| Formula | Symmetry | Case | observed | Method | Remark | Highest Γ-point phonon frequency [cm^-1] |
|---|---|---|---|---|---|---|
| In3AlN3As | Cm | - | - | PET-OMat-S (machine-learned potential) | without LO-TO splitting | 610 |
| LaSeO3H | P21/m | - | - | PBEsol | without LO-TO splitting | 1114 |
| NbS2 | R-3m | 0.5 GPa | NbS2 (3-layer polytype, R3m) at ambient pressure: highest zone-centre phonon = 450 cm⁻¹ (Raman spectroscopy) | GFN1-xTB (tight binding) | without LO-TO splitting | 359 |
| CsRbYInO4 | P2/m | - | - | SevenNet-0 (machine-learned potential) | without LO-TO splitting | 448 |
| Mo2PtNi | I4/mmm | - | - | PET-OMat-S (machine-learned potential) | without LO-TO splitting | 221 |
| cubic Laves phase NbCr2 | - | uniaxial [001] strain of -0.8% | - | PET-OMat-S (machine-learned potential) | without LO-TO splitting | 392 |
| GaAl2PAs2 | I-4m2 | - | - | GFN1-xTB (tight binding) | without LO-TO splitting | 390 |
| CdHgSe2 | I-42d | - | - | PBEsol | without LO-TO splitting | 188 |
| LiI | P-3m1 | +1% uniaxial strain along [1-100], other dimensions held | LiI (Fm-3m): highest zone-centre phonon = 144 cm⁻¹ (film, far-infrared transmission) | rev-vdW-DF2 | without LO-TO splitting | 291 |
| GaAl2BAs4 | P3m1 | - | - | PET-OMAD-S (machine-learned potential) | without LO-TO splitting | 603 |
| CoRhPt4Al6 | I4/mmm | - | - | PBEsol | without LO-TO splitting | 359 |
| Hf4CuC2S | P-6m2 | - | - | MACE-MPA-0 (machine-learned potential) | without LO-TO splitting | 425 |
| Hg6Se5Te | P3m1 | - | - | PBEsol | without LO-TO splitting | 174 |
| BaMgF2 | R-3m | - | - | SOGGA | without LO-TO splitting | 368 |
| TaNbPd2 | P4/mmm | - | - | PBEsol | without LO-TO splitting | 226 |
| L12 TiCo3 | - | ε_biax = +2.4% in the (110) plane, all other strains zero | - | MEAM (force field) | without LO-TO splitting | 269 |
| PbSnO3 | R-3 | 3 GPa | - | PBEsol | without LO-TO splitting | 612 |
| SrCa2Sb2 | P-3m1 | - | - | LDA | without LO-TO splitting | 197 |
| CuInTe2 | Pmn21 | - | - | PBEsol | without LO-TO splitting | 184 |
| Ga2GeS | R-3m | - | - | r2SCAN | without LO-TO splitting | 176 |
| TiPtAg | I4mm | on the lattice of TiNiAg | - | PET-OMat-S (machine-learned potential) | without LO-TO splitting | 267 |
| CoCuW2P4 | P-3m1 | - | - | PBEsol | without LO-TO splitting | 396 |
| Ni5Al3 | Cmmm | +2% biaxial strain in the (100) plane | - | r2SCAN | without LO-TO splitting | 404 |
| BaInCu2 | R3m | - | - | PBEsol | without LO-TO splitting | 191 |
| VTiCN | P2/m | - | - | PET-OMat-S (machine-learned potential) | without LO-TO splitting | 695 |
| NaBiHf2O6 | Imm2 | uniaxial [001] strain of +1% | - | r2SCAN | without LO-TO splitting | 796 |
| YW2B6 | P6/mmm | - | - | PBEsol | without LO-TO splitting | 917 |
| Cu2CdGeS2Te2 | Fmm2 | - | - | PET-OMat-S (machine-learned potential) | without LO-TO splitting | 292 |
| BaZrF6 | Cmme | - | - | r2SCAN+D3(BJ) | without LO-TO splitting | 558 |
| B3N2P | I-4m2 | - | - | PET-MAD-S 1.6 (machine-learned potential) | without LO-TO splitting | 1051 |
| Hg5SSeTe3 | R3m | - | - | SOGGA | without LO-TO splitting | 245 |
| SrZn2F6 | C2/m | ε_biax = +2.4% in the (001) plane, all other strains zero | - | PBEsol | without LO-TO splitting | 440 |